crystal; symmetry; case; method; remark; result; measured
Zn₃TlInSe₆; R3; -; r2SCAN; -; "lattice constant a 7.021 Å; lattice constant c 20.09 Å; density 5.746 g/cm³; mean distance to the nearest neighbour 2.485 Å"; -
Pt₄S; P-42₁c; -; r2SCAN; -; "lattice constant a 5.149 Å; lattice constant c 5.779 Å; density 17.61 g/cm³; mean distance to the nearest neighbour 2.324 Å; shortest distance from S to its first shell of neighbours 2.324 Å; longest distance from S to its first shell of neighbours 2.611 Å"; -
TaW6Al; R-3m; -; r2SCAN; -; "lattice constant a 4.487 Å; lattice constant c 22.00 Å; density 17.03 g/cm³; mean distance to the nearest neighbour 2.725 Å"; -
V2GeO6; C2/m; spins ferromagnetic; r2SCAN; -; "lattice constant a 13.86 Å; lattice constant b 2.861 Å; lattice constant c 4.643 Å; density 4.887 g/cm³; mean distance to the nearest neighbour 1.893 Å; β of the conventional cell 93.44 °"; -
CIN; Pmmn; at 1.5 GPa; HSE06+D3; -; "lattice constant a 4.115 Å; lattice constant b 5.989 Å; lattice constant c 5.830 Å; density 3.536 g/cm³; mean distance to the nearest neighbour 1.436 Å; mean distance from the I site to its first shell of neighbours 1.994 Å"; -
α-KrF₂; -; under 1 GPa pressure; HSE06+D3; -; "lattice constant a 4.116 Å; lattice constant c 6.501 Å; density 3.672 g/cm³; mean distance to the nearest neighbour 1.876 Å; shortest distance from Kr to its first shell of neighbours 1.876 Å; longest distance from Kr to its first shell of neighbours 1.876 Å"; "KrF2 (I4/mmm) at ambient pressure: a = 4.179, c = 6.489 Å (single crystal, 148 K, single-crystal X-ray diffraction); KrF2 (tetragonal) at ambient pressure: density = 3.24 g/cm³ (298 K)"
Au₄In; Imma; -; r2SCAN; doubtful: the k-mesh, or the interpolation on it, may be too coarse; "lattice constant a 4.267 Å; lattice constant b 5.723 Å; lattice constant c 15.21 Å"; -
TiPt₉Cu₂; P4/mmm; -; r2SCAN; -; "lattice constant a 3.894 Å; lattice constant c 11.61 Å; density 18.20 g/cm³; mean distance to the nearest neighbour 2.734 Å"; -
rock salt InSe; Fm-3m; -; r2SCAN; -; "lattice constant a 5.862 Å; density 6.391 g/cm³; mean distance to the nearest neighbour 2.931 Å"; InSe (phase not stated): density = 5.55 g/cm³
Ruddlesden-Popper Ba2ZrO4; I4/mmm; +1% uniaxial strain along [001]; HSE06; -; "lattice constant a 4.176 Å; lattice constant c 13.55 Å; density 6.039 g/cm³; mean distance to the nearest neighbour 2.260 Å; shortest distance from O to its first shell of neighbours 2.088 Å; longest distance from O to its first shell of neighbours 2.120 Å"; unstrained Ba2ZrO4 (I4/mmm): a = 4.205, c = 13.587 Å (diffraction)
LaPt; P63/mmc; -; r2SCAN; -; "lattice constant a 4.629 Å; lattice constant c 5.736 Å; density 10.42 g/cm³; mean distance to the nearest neighbour 2.950 Å"; -
Nb₂TaMo₆; C2/m; uniaxial strain ∥ [100]: -3%; r2SCAN; -; "lattice constant a 12.77 Å; lattice constant b 4.546 Å; lattice constant c 5.362 Å; density 10.73 g/cm³; mean distance to the nearest neighbour 2.673 Å; shortest distance from Mo to its first shell of neighbours 2.668 Å"; -